- wurtzite InSb (space group P63mc), +2.4% uniaxial strain along [1-100]: PET-OMat-S (machine-learned potential) mean atomic volume 36.9 Å^3/atom; vs experimental value: unstrained InSb (F-43m): volume = 33.85 Å³/atom (diffraction)
- monoclinic HfTiTa2Si8 (space group No. 6): PET-OMAD-S (machine-learned potential) mean atomic volume 14.7 Å^3/atom
- Si2CGe (space group P3m1), -0.75% uniaxial strain along [0001]: CHGNet 0.3.0 (machine-learned potential) (remark: doubtful: it relaxed to a cell whose proportions differ from the given one's by over 8%) energy relative to the unstrained structure 0.343 meV/atom, applied uniaxial stress (σ > 0 for tension) -0.998 GPa
- Mn2Ir4HgGe (space group R-3m), -3% biaxial strain in the (0001) plane: PET-OMat-S (machine-learned potential) mean atomic volume 14.7 Å^3/atom
- orthorhombic PbGeS2 (space group No. 26), uniaxially strained by -1.5% along [100], zero transverse strain: optB88-vdW harmonic average of the effective mass of holes over crystal directions 2.197 m_e, energy relative to the unstrained structure 1.284 meV/atom, applied uniaxial stress (σ > 0 for tension) -1.119 GPa
- InGa2AlO6 (space group R3): MACE-MPA-0+D3(BJ) (machine-learned potential) mean atomic volume 10.2 Å^3/atom
- 3R-CuAlO2: GGA-PBEsol calculated direct gap Eg,dir 2.570 eV
- monoclinic Hf2Zr3O10 (space group No. 12), [001], [010] shear strain component = +1.5%: SevenNet-0 (machine-learned potential) energy relative to the unstrained structure 0.521 meV/atom, shear stress σs 0.996 GPa
- ferroelectric NaNO2, -3.6% biaxial strain parallel to (100): GGA-PBEsol energy relative to the unstrained structure 8.202 meV/atom, direction-averaged in-plane stress σip (positive for tension) -2.557 GPa
- W2VN3 (space group Immm): GGA-PBE (remark: not the ground state) net magnetic moment μ 0.28 μB per atom
- HfTiW2Si4 (space group Pm): PET-OMat-S (machine-learned potential) enthalpy of formation -0.39 eV atom⁻¹
- rhombohedral Rh5PtB6 (space group No. 155), -0.5% biaxial strain parallel to (0001): GGA-PBEsol energy relative to the unstrained structure 0.520 meV/atom, direction-averaged in-plane stress σip (positive for tension) -1.471 GPa